Task: estimate the PBE+D3(BJ) result for Mo2SSe3 in P-3m1.
Answer: volume 19.1 Å³/atom

Q: What does DFT-PBE give for RuAl3Cu2 intermetallic in P4mm (at 1.5 gigapascals)?
A: The volume is 14.1 Å³/atom.

Q: What does PET-OMat-S (machine-learned potential) give for In7GaPSb7 in Cm?
A: The volume is 34.2 Å³/atom.

Q: What does DFT-r2SCAN give for CoPt2NiAl4 intermetallic in Amm2 (biaxially strained by +3% in the (001) plane)?
A: The volume is 13.5 Å³/atom.

Task: estimate the MACE-MPA-0 (machine-learned potential) result for CaC2-type strontium carbide.
Answer: volume 18.9 Å³/atom
When it is measured, the volume is 19.09 Å³/atom (diffraction).

Task: estimate the optB88-vdW result for VNbCSi in R3m.
Answer: volume 13.2 Å³/atom

Task: estimate the DFT-r2SCAN result for KBi4O6I in P6/mmm.
Answer: volume 25.8 Å³/atom

Task: estimate the DFT (LDA) result for titanium tantalum silicide (TiTaSi2) in Pmmm.
Answer: volume 14.6 Å³/atom

Task: estimate the DFT-PBEsol result for Y2GeSiO7 in Cm (uniaxial strain ε = -1% along [001]).
Answer: volume 13.4 Å³/atom

Task: estimate the MACE-MPA-0 (machine-learned potential) result for Fe9PtNi2 intermetallic in P4/mmm (at 10 gigapascals).
Answer: volume 11.4 Å³/atom

Q: What does MACE-MPA-0 (machine-learned potential) give for cadmium hafnium tin oxide (Cd4HfSnO8) in P2/m (biaxially strained by -0.5% in the (010) plane)?
A: The volume is 13.2 Å³/atom.

Q: What does DFT-PBE give for CsRbSnCl6 in F-43m?
A: The volume is 33.0 Å³/atom.

Q: What does DFT-r2SCAN give for wurtzite magnesium telluride in P63mc?
A: The volume is 33.7 Å³/atom.
Experimentally, it has a volume of 33.00 Å³/atom (diffraction).

Q: What does PET-OMat-S (machine-learned potential) give for AgAsO2 in C2 (uniaxial strain ε = +0.5% along [001])?
A: The volume is 17.4 Å³/atom.

Task: estimate the MEAM (force field) result for Mn2CoNi intermetallic in Pmmm (biaxially strained by +1.5% in the (100) plane).
Answer: volume 11.7 Å³/atom

Q: What does PET-OMat-S (machine-learned potential) give for MgSiP2 in Pna21?
A: The volume is 21.3 Å³/atom.
Experimentally, MgSiP2 (I-42d) has a volume of 20.65 Å³/atom (diffraction).